Within GGA-PBEsol, Nb₂AlC MAX phase [P6₃/mmc, hexagonal] (-4.5% biaxial strain in (101̄0), no Poisson relaxation) is found to have a density of states within about 0.2 eV of the Fermi level of 0.357 states/eV per atom, an energy relative to the unstrained cell of 90.38 meV/atom and a mean in-plane stress, positive in tension of -24.91 GPa.
TiVSiGe [Cmm2] was studied in rev-vdW-DF2, where its density of states within about 0.2 eV of the Fermi level equals 0.680 states/eV per atom and its mean Fermi velocity equals 3.008 10⁵ m/s.
When unstrained GeO2 (rutile, P42/mnm) is measured, the transverse speed of sound is 4.85 km/s (polycrystal). When unstrained GeO2 (tetragonal, P42/mnm) is measured, the Debye temperature is 870 K. Within GGA-PBEsol, tetragonal GeO₂ (+1% (001) biaxial strain) is found to have a transverse speed of sound in a polycrystal of 4.604 km/s and an elastic Debye temperature of 717.5 K.
Within GGA-PBEsol, PbGe [F4̄3m, cubic] is found to have a volume of 31.6 Å³/atom.
Within GGA-PBEsol, vacancy-ordered double perovskite Cs2WCl6 [Fm-3m] is found to have a Poisson's ratio (Hill average) of 0.280, a longitudinal speed of sound in a polycrystal of 2.219 km/s, a transverse speed of sound in a polycrystal of 1.226 km/s and an elastic Debye temperature of 132.4 K.
VWCN [R3m, rhombohedral] was studied in GGA-PBEsol, where its lowest optical phonon at the zone centre (negative if imaginary) equals 192.1 cm⁻¹.
Mg3P2 [P-3m1] was studied in PET-OMat-S (machine-learned potential), where its shear modulus (Hill average) equals 26.45 GPa, its Young's modulus (Hill average) equals 69.43 GPa, its elastic constant C11 equals 115.7 GPa, its elastic constant C12 equals 51.95 GPa, its elastic constant C13 equals 33.00 GPa and its elastic constant C33 equals 95.14 GPa.
Within GGA-PBEsol, GaAlN₂ [R3̄m, rhombohedral] (-0.8% axial strain in the [0001] direction) is found to have a volume of 8.8 Å³/atom.
When unstrained AlAs (F-43m) is measured, the volume is 22.67 Å³/atom (diffraction). zinc-blende AlAs [F-43m] (+0.8% uniaxial strain along [001]) was studied in revPBE, where its volume equals 23.9 Å³/atom.
Pd2CuSb [P3m1] was studied in PET-OMat-S (machine-learned potential), where its volume equals 17.4 Å³/atom.
Within MS2, YPbS₂ [P4/mmm, tetragonal] is found to have a volume of 23.6 Å³/atom.
NaSnAs [P6₃mc, hexagonal] was studied in PET-OMAD-S (machine-learned potential), where its bulk modulus equals 28 GPa.